PET-OMAD-S (machine-learned potential) gives trigonal Al1 Ga2 P3 (space group P3m1) a shear modulus (Hill average) of 44.03 GPa, a Young's modulus (Hill average) of 111.6 GPa, an elastic constant C11 of 147.1 GPa, an elastic constant C12 of 50.24 GPa, an elastic constant C13 of 41.49 GPa and an elastic constant C33 of 156.9 GPa.
DFT-PBEsol predicts that rhombohedral ordered Mg0.5Zn0.5Se (space group R-3m) ((0001) in-plane biaxial strain of +1%) has a shear modulus (Hill average) of 25.38 GPa, a Young's modulus (Hill average) of 67.79 GPa, an elastic constant C11 of 110.8 GPa, an elastic constant C12 of 54.03 GPa and an elastic constant C13 of 40.69 GPa.
PET-OMAD-S (machine-learned potential) predicts that rock-salt BaO (space group Fm-3m) has a shear modulus (Hill average) of 38.11 GPa, a Young's modulus (Hill average) of 97.32 GPa, an elastic constant C11 of 132.6 GPa, an elastic constant C12 of 42.68 GPa, an elastic constant C44 of 34.13 GPa and a Poisson's ratio (Hill average) of 0.277. Experiment gives BaO (Fm-3m) a shear modulus of 35.37 GPa (rock salt, 298 K, adiabatic, Hill average of single-crystal constants, ultrasonic pulse), a C11 of 125.7 GPa (single crystal, 293 K, ultrasonic), a C12 of 50 GPa (experimental value quoted from Madelung's handbook), a C44 of 33.7 GPa (experimental value quoted from Madelung's handbook) and a Poisson's ratio of 0.297 (rock salt, 298 K, adiabatic, Hill average of single-crystal constants, ultrasonic pulse).
DFT-PBEsol predicts that cubic Na1 Zn3 (space group Pm-3m) has a shear modulus (Hill average) of 18.03 GPa, a Young's modulus (Hill average) of 47.66 GPa, an elastic constant C11 of 61.01 GPa, an elastic constant C12 of 36.44 GPa, an elastic constant C44 of 23.32 GPa and a Poisson's ratio (Hill average) of 0.322.
PET-OMat-S (machine-learned potential) predicts that cubic ordered Li2Se0.75S0.25 (space group Pm-3m) has a shear modulus (Hill average) of 25.13 GPa, a Young's modulus (Hill average) of 60.18 GPa, a highest zone-centre vibration of the computed cell of 456.9 cm⁻¹, an energy of mixing from Li2S and Li2Se in the Fm-3m structure of 4.910 meV/atom, a Poisson's ratio (Hill average) of 0.197 and a longitudinal speed of sound in a polycrystal of 5.077 km/s.
PET-OMAD-S (machine-learned potential) gives rock-salt TaC (space group Fm-3m) (pressurized to 2.5 GPa) a shear modulus (Hill average) of 159.0 GPa, a Young's modulus (Hill average) of 408.8 GPa, an elastic constant C11 of 686.6 GPa, an elastic constant C12 of 133.5 GPa, an elastic constant C44 of 107.8 GPa and a Poisson's ratio (Hill average) of 0.286. In the lab, TaC (B1, Fm-3m) at ambient pressure shows a C11 of 550 GPa (single crystal, neutron data), a C12 of 150 GPa (single crystal, neutron data) and a C44 of 153 GPa (single crystal, ultrasonics). In the lab, TaC (Fm-3m) at ambient pressure shows a shear modulus of 216 GPa (room-temperature experiment of Brown et al. 1966), a Young's modulus of 560 GPa and a Poisson's ratio of 0.24 (298 K).
PET-OMAD-S (machine-learned potential) gives rhombohedral B1 Lu1 S3 (space group R-3c) a shear modulus (Hill average) of 22.62 GPa, a Young's modulus (Hill average) of 60.61 GPa, an elastic constant C11 of 106.5 GPa, an elastic constant C12 of 54.97 GPa, an elastic constant C13 of 48.39 GPa and an elastic constant C33 of 69.32 GPa.
PET-MAD-S 1.6 (machine-learned potential) gives Ta2TiCN2 (space group P-6m2) a shear modulus (Hill average) of 166.7 GPa, a Young's modulus (Hill average) of 410.5 GPa, an elastic constant C11 of 500.4 GPa, an elastic constant C12 of 96.78 GPa, an elastic constant C13 of 125.5 GPa and an elastic constant C33 of 608.0 GPa.
PET-OMAD-S (machine-learned potential) predicts that elpasolite Cs2NaScF6 (space group Fm-3m) has a shear modulus (Hill average) of 20.54 GPa, a Young's modulus (Hill average) of 52.27 GPa, an elastic constant C11 of 60.65 GPa, an elastic constant C12 of 27.06 GPa, an elastic constant C44 of 23.50 GPa and a Poisson's ratio (Hill average) of 0.272.
optB88-vdW gives wurtzite ZnTe a shear modulus (Hill average) of 20.23 GPa, a Young's modulus (Hill average) of 53.10 GPa, an elastic constant C11 of 73.85 GPa, an elastic constant C12 of 37.38 GPa and an elastic constant C13 of 27.96 GPa. In experiments on ZnTe (F-43m), the shear modulus is 23.5 GPa and the Young's modulus is 61.1 GPa.
PET-OMAD-S (machine-learned potential) predicts that tetragonal Ca1 Ni2 Si2 (space group I4/mmm) has a shear modulus (Hill average) of 51.58 GPa, a Young's modulus (Hill average) of 133.5 GPa, an elastic constant C11 of 187.9 GPa, an elastic constant C12 of 41.46 GPa, an elastic constant C13 of 86.93 GPa and an elastic constant C33 of 169.1 GPa.
PET-MAD-S 1.6 (machine-learned potential) predicts that Ti2VCN2 (space group P3m1) has a shear modulus (Hill average) of 154.0 GPa, a Young's modulus (Hill average) of 385.9 GPa, an elastic constant C11 of 459.0 GPa, an elastic constant C12 of 154.2 GPa, an elastic constant C13 of 177.4 GPa and an elastic constant C33 of 407.3 GPa.
DFT-PBEsol predicts that beta-HgS (space group F-43m) (pressurized to 1 GPa) has a shear modulus (Hill average) of 15.01 GPa, a Young's modulus (Hill average) of 41.83 GPa, an elastic constant C11 of 75.39 GPa, an elastic constant C12 of 60.03 GPa, an elastic constant C44 of 23.46 GPa and a Poisson's ratio (Hill average) of 0.393. Experiment gives HgS (cubic, F-43m) at ambient pressure a C11 of 81.3 GPa and a C12 of 62.2 GPa. Experiment gives HgS (β, F-43m) at ambient pressure a C44 of 26.4 GPa (300 K).
PET-OMAD-S (machine-learned potential) predicts that wurtzite AlN (space group P6_3mc) has a shear modulus (Hill average) of 117.1 GPa, a Young's modulus (Hill average) of 292.1 GPa, an elastic constant C11 of 370.2 GPa, an elastic constant C12 of 130.8 GPa, an elastic constant C13 of 93.83 GPa and an elastic constant C33 of 362.1 GPa. In experiments on it, the shear modulus is 130 GPa (polycrystal, ultrasonic), the Young's modulus is 310 GPa (hexagonal), the C11 is 410 GPa (wurtzite, 300 K), the C12 is 140 GPa, the C13 is 98.9 GPa (single crystal, ultrasonic pulse-echo) and the C33 is 389 GPa (wurtzite, 298 K).
DFT-PBEsol gives tetragonal ordered In0.5Ga0.25Al0.25Sb (space group P-42m) a shear modulus (Hill average) of 23.64 GPa, a Young's modulus (Hill average) of 60.62 GPa, an elastic constant C11 of 68.55 GPa, an elastic constant C12 of 35.65 GPa, an elastic constant C13 of 35.31 GPa and an elastic constant C33 of 68.02 GPa.
PET-OMAD-S (machine-learned potential) gives cubic F8 Hg1 Pb3 (space group Pm-3m) a shear modulus (Hill average) of 16.95 GPa, a Young's modulus (Hill average) of 47.51 GPa, a highest zone-centre vibration of the computed cell of 319.3 cm⁻¹, an energy of mixing from PbF2 and HgF2 in the Fm-3m structure of 0.512 meV/atom, a Poisson's ratio (Hill average) of 0.401 and a longitudinal speed of sound in a polycrystal of 3.523 km/s.